SrNiGa3 (space group I4mm)
functional: HSE06 hybrid DFT
V/N: 19.3 Å³ per atom

InGa4As2Sb3 (space group R3m), -0.75% uniaxial strain along [0001]
functional: r2SCAN meta-GGA
remark: without LO-TO splitting
maximum zone-center phonon frequency (no LO-TO splitting): 257 cm⁻¹

K4ZnSb2 (potassium zinc antimonide) (space group R-3m)
functional: HSE06 hybrid DFT
E_f: -0.50 eV per atom

AlIn3N2PAs (space group P1), -2% uniaxial strain along [001]
functional: optB88-vdW
remark: doubtful: the gap is so narrow that the bands may be crossed or inverted
theoretical band-gap energy: 0.14 eV

W2AlSi3 (tungsten aluminum silicide) (space group P4mm)
functional: r2SCAN meta-GGA
E_f: -0.27 eV per atom

Cu-In compound Cu3In (space group I4/mmm)
functional: r2SCAN meta-GGA
product of resistivity and electron mean free path in the ab plane: 7.542 10⁻¹⁶ Ω m²
(ρλ)_c: 7.593 10⁻¹⁶ Ω m²

ordered SnS1.75Te0.25 (space group Pm)
functional: HSE06+D3(BJ)
V/N: 22.9 Å³ per atom

Rb2Te5 (rubidium telluride) (space group C2/m), using the Cs2Te5 cell parameters
functional: r2SCAN meta-GGA
avg. NN distance rNN: 3.134 Å
average Rb-site bond length (10 nearest neighbors): 4.042 Å

YScO4 (yttrium scandium oxide) (space group Cm)
functional: r²SCAN+D3(BJ)-ATM
theoretical band-gap energy: 4.12 eV

famatinite-type Cu3AsSe4, +1.6% [001] uniaxial strain
functional: DFT-LDA
min. optical phonon freq. at Γ (imag. as negative): 66.82 cm⁻¹

SrS4 (strontium tetrasulfide) (space group C2/c)
functional: OFR2
DOS within ~0.2 eV of EF: 0.506 states/eV per atom

Mg2Ge (space group P4/nmm)
functional: DFT (PBEsol)
bulk modulus K: 53 GPa
experiment: Mg2Ge (Fm-3m): bulk modulus = 54.6 GPa (single crystal, from measured single-crystal elastic constants)